Cs2Rb2K4Pd3PtTe8 [P1, triclinic] by r²SCAN → volume per atom 35 A^3/atom
CdHgZn6Se8 [Cm, monoclinic] by MACE-MPA-0 (machine-learned potential) → volume per atom 25 A^3/atom
Ti4P5 [I4/m, tetragonal] by PBEsol → volume per atom 16 A^3/atom
V2Pd3 [Cmcm] by PBEsol → volume per atom 14 A^3/atom
ordered Mg2.5Zn0.5Cu2 [P4/mmm, tetragonal] by PBEsol → volume per atom 15 A^3/atom
Li4Sn2S5O [Cm, monoclinic] by MACE-MPA-0+D3(BJ) (machine-learned potential) → volume per atom 20 A^3/atom
AgInSn2 [P4/mmm, tetragonal] by r2SCAN+SOC → volume per atom 24 A^3/atom
LuH2Br [R-3m] by r2SCAN+D3(BJ) → volume per atom 14 A^3/atom
K2CuNbS4 [Fddd, orthorhombic] by PBEsol → volume per atom 25 A^3/atom; vs observed: volume 26.50 Å³/atom (diffraction)
Y6AlSb2 [P-62m, hexagonal] by r²SCAN → volume per atom 29 A^3/atom
Ba4SbBiO [I4mm, tetragonal] by r²SCAN → volume per atom 37 A^3/atom
Cu3ScIn2O6 [C2/m, monoclinic] by MACE-MPA-0 (machine-learned potential) → volume per atom 14 A^3/atom
B3InSb3As [Pmm2] by r²SCAN → volume per atom 21 A^3/atom
Sc4Ge2O [I4/mmm, tetragonal] by r2SCAN+rVV10 → volume per atom 18 A^3/atom
MnFe2Al3 [P2/m, monoclinic] by PBEsol → volume per atom 12 A^3/atom
BaZn2AlGe [I4mm, tetragonal] by PBEsol → volume per atom 21 A^3/atom
CaY2O2 [I4/mmm, tetragonal] by PBEsol → volume per atom 25 A^3/atom
Ti2TaGe2 [P4/mbm, tetragonal] by HSE06 → volume per atom 16 A^3/atom
AlPS4 [C2/m, monoclinic] by rVV10 → volume per atom 21 A^3/atom; vs observed: AlPS4 (P222): volume 23.99 Å³/atom (diffraction)
CsLi3Ta3NbS12 [R-3, rhombohedral] by HSE06 → volume per atom 20 A^3/atom
beta-UCdO4 by r²SCAN → volume per atom 14 A^3/atom; vs observed: volume 14.09 Å³/atom (diffraction)
HfZr2S2Te3Se [Cm] by rVV10 → volume per atom 28 A^3/atom
Ca2AlBiO6 [P21/c, monoclinic] by MACE-MPA-0+D3(BJ) (machine-learned potential) → volume per atom 12 A^3/atom
Ni3Sn [I4/mmm, tetragonal] by r2SCAN+rVV10 → volume per atom 12 A^3/atom; vs observed: Ni3Sn (Fm-3m): volume 13.37 Å³/atom (diffraction)